First-principles data

SnCsH3 (Cm, monoclinic)
functional: r2SCAN+rVV10
calculated density: 3.46 g/cm³
decomposition energy (negative if stable): 50 meV atom⁻¹
energy of cohesion: 2.39 eV/atom

AgK2As (Cmcm, orthorhombic)
functional: r2SCAN, of the electrons alone, at long wavelengths
double refraction: 0.573
n: 2.504

LiNbO3-type TiZnO3 (R3c, rhombohedral)
functional: r2SCAN meta-GGA
static εr: 34.0
lab value: TiZnO3 (R-3): static permittivity = 19 (microwave dielectric resonator)

NaAlTe2 (I-42d)
functional: a fit to the RPA's screening (on r2SCAN's bands)
range-separation parameter μ: 1.08 Å⁻¹

AlLu3S6 (R3, rhombohedral)
functional: DFT (PBEsol)
volume per atom: 21.4 Å^3/atom

LaTe2 (P2_1/c, monoclinic)
functional: r2SCAN meta-GGA
net magnetic moment μ: 0.00 μB per atom

Tl6Hg2Ba (P-31m, trigonal)
functional: r2SCAN meta-GGA
formation energy from the elements: -0.17 eV/atom

KScTe2 (R-3m)
functional: r2SCAN+rVV10
volume per atom: 31.9 Å^3/atom

Na3PoTe2 (Cmcm, orthorhombic)
functional: r2SCAN+rVV10
lowest principal plasma energy: 1.08 eV
flat-surface absorptance averaged over the solar spectrum: 58 %
plasmonic quality factor −ε1/ε2 at 633 nm: 8.19
optical reflectivity at a wavelength of 633 nm: 39 %
daylight transmittance at a film thickness of 10 nm: 95 %
polarization-dependent reflectance difference (633 nm): 87 points

zircon-type ScPO4 (I4_1/amd, tetragonal)
functional: r2SCAN, at 300 K with vibrations
r2SCAN volume at 300 K including vibrational effects: 10.59 Å^3/atom
lab value: volume = 10.43 Å³/atom (diffraction)

RuHf6Sb2 (P-62m, hexagonal)
functional: r2SCAN with the coupling to phonons
Sommerfeld constant γ from r2SCAN: 22.82 mJ/(mol K²)

AlBaGeH (P3m1, trigonal)
functional: derived from G0W0@r2SCAN (with r2SCAN's spin-orbit coupling added)
calculated absolute difference between the G0W0+SOC band gap and 1.7 eV: 0.43 eV

PdTe (Fm-3m, cubic)
functional: r2SCAN meta-GGA
energy width of the hyperbolic regime: 0.00 eV
chroma C*: 36
lightness in CIE L*a*b* colour space: 93
red–green coordinate a*: -7
color coordinate b*: 36
lowest principal plasma energy: 8.59 eV

NiCu2Zn (P4/mmm)
functional: r2SCAN meta-GGA
e-ph-limited resistivity at 300 K, minimised over current direction: 3.29 μΩ·cm
resistivity anisotropy ρ_max/ρ_min: 2.22
ρph(77 K) from Ziman's formula with r2SCAN: 0.59 μΩ·cm
r2SCAN phonon-limited TCR at 300 K: 0.36 % per K
Drude mean free time of electrons at 300 K from the r2SCAN functional: 34.2 fs
intraband plasma energy at the r2SCAN level: 5.96 eV

AlMnPt2 (Fm-3m, cubic)
functional: r2SCAN, from the Fermi surface
mean free-carrier plasma frequency ωpl: 5.23 eV

Mg7Sr2LiP2 (P4/nmm, tetragonal)
functional: r2SCAN, from the optical spectrum
intraband plasma frequency: 4.00 eV

pre-perovskite TiPbO3, temperature: 300, bands: hse06, carriers: holes, doping: 19
functional: AMSET (r2SCAN's bands fitted to HSE06's, with spin-orbit coupling)
hole mobility at 300 K (AMSET): 12 cm²/(V s)
second-best-axis μp at 300 K computed with AMSET: 15 cm²/(V s)
Fröhlich scattering fraction for holes in the impurity-free crystal at 300 K: 100 %
polar optical phonon scattering rate of holes in the pure crystal at 300 K: 136.6 per ps
AMSET carrier mobility at a p-type doping level of 10¹⁹ cm⁻³ and T = 300 K: 18 cm²/(V s)
AMSET-predicted p-type electrical conductivity at a carrier density of 10¹⁹ cm⁻³ and T = 300 K: 29 S/cm

AsO2 (C2/c, monoclinic)
functional: r2SCAN meta-GGA
calculated EP at the smallest direct gap: 0.12 eV

ReCs2I6 (Fm-3m, cubic)
functional: r2SCAN+rVV10
formation energy from the elements: -0.90 eV/atom

CdPtCa2 (Fm-3m, cubic)
functional: r2SCAN meta-GGA
calculated density: 6.84 g/cm³
decomposition energy (negative if stable): 107 meV atom⁻¹
energy of cohesion: 3.33 eV/atom
density of states at the Fermi energy: 0.67 per eV per atom

Al3BC3 (P6_3/mmc, hexagonal)
functional: r2SCAN+rVV10, averaged at 300 K
mean hole effective mass mh*: 1.32 m0

AlAsS4 (I-4, tetragonal)
functional: rev-vdW-DF2
formation energy from the elements: -0.45 eV/atom

BiCuCa (P6_3mc, hexagonal)
functional: r2SCAN meta-GGA
net magnetic moment μ: 0.00 μB per atom

CdCu2La2 (P4/mbm, tetragonal)
functional: r2SCAN meta-GGA
volume per atom: 24.1 Å^3/atom